{"compound": "melilite-type MgO7Si2Sr2", "method": "BLYP", "V/N [Å³ per atom]": 14.6, "observed": "volume 13.81 Å³/atom (293 K, diffraction)"}
{"compound": "GaZr2", "space_group": "I4/mcm", "method": "r2SCANh", "unit-cell parameter a [Å]": 6.702, "unit-cell parameter c [Å]": 5.434, "observed": "a = 6.712, c = 5.443 Å (CuAl2 type)"}
{"compound": "MgCu2-type Al2Gd", "method": "B3LYP", "bulk modulus K [GPa]": 75, "observed": "bulk modulus 75.3 GPa"}
{"compound": "PbTe3Tl4", "space_group": "I4/mcm", "method": "r2SCAN meta-GGA", "theoretical direct band gap [eV]": 0.45, "observed": "band gap 0.19 eV (tetragonal, single crystal, ellipsometry / UV-vis diffuse reflectance)"}
{"compound": "Ba3O13V4", "space_group": "C2/c", "method": "r2SCAN+rVV10", "unit-cell parameter a [Å]": 15.972, "lattice parameter b [Å]": 8.837, "unit-cell parameter c [Å]": 10.128, "β [degrees]": 113.03, "observed": "a = 16.107, b = 8.949, c = 10.171 Å (powder XRD, on the paper's own axes)"}
{"compound": "AlGdO3 perovskite", "method": "BLYP", "remark": "of the electrons alone, at long wavelengths", "refractive index": 2.10, "birefringence": 0.0303}
{"compound": "FeV2O4", "space_group": "Fd-3m", "method": "DFT (PBEsol)", "unit-cell parameter a [Å]": 8.288, "observed": "a = 8.49 Å (H1_1 (spinel type), diffraction)"}
{"compound": "Cs2F6Hf", "space_group": "P-3m1", "method": "r2SCAN+rVV10", "remark": "without LO-TO splitting", "highest-frequency Γ mode without LO–TO splitting [cm^-1]": 586}
{"compound": "NbSbO4", "space_group": "Pna21", "method": "r2SCAN meta-GGA", "unit-cell parameter a [Å]": 5.567, "lattice parameter b [Å]": 4.930, "unit-cell parameter c [Å]": 11.915, "observed": "a = 5.557, b = 4.932, c = 11.795 Å (diffraction, on the paper's own axes)"}
{"compound": "Ni3Si", "space_group": "Pm-3m", "method": "HSE06 hybrid DFT", "bulk modulus K [GPa]": 235}
{"compound": "CsCl-type AgLa", "space_group": "Pm-3m", "method": "PBE+D3", "elastic stiffness coefficient c33 [GPa]": 65.5, "elastic stiffness coefficient c44 [GPa]": 25.3, "elastic stiffness coefficient c66 [GPa]": 25.3, "observed": "C44 20.9 GPa (270 K, elastic constant measurement)"}
{"compound": "tetragonal Na3SbS4", "space_group": "P-421c", "method": "AM05", "V/N [Å³ per atom]": 23.6, "observed": "volume 23.39 Å³/atom (diffraction)"}
{"compound": "KF", "space_group": "Fm-3m", "system": "on the r2SCAN structure", "method": "LC-ωPBE", "theoretical direct band gap [eV]": 13.99, "observed": "band gap 10.8 eV (rock salt, mostly low-temperature values)"}
{"compound": "monoclinic O2Zr", "space_group": "P21/c", "method": "revPBE", "V/N [Å³ per atom]": 12.2, "observed": "volume 11.74 Å³/atom (diffraction)"}
{"compound": "O21Pb4Se6V2", "space_group": "Fdd2", "method": "PBE+D3", "remark": "D3 may have made this false", "V/N [Å³ per atom]": 15.5, "observed": "volume 15.07 Å³/atom (296 K, diffraction)"}
{"compound": "D022 VNi3", "space_group": "I4/mmm", "method": "optB88-vdW", "V spin moment [μ_B]": 0.00, "Ni spin moment [μ_B]": 0.00}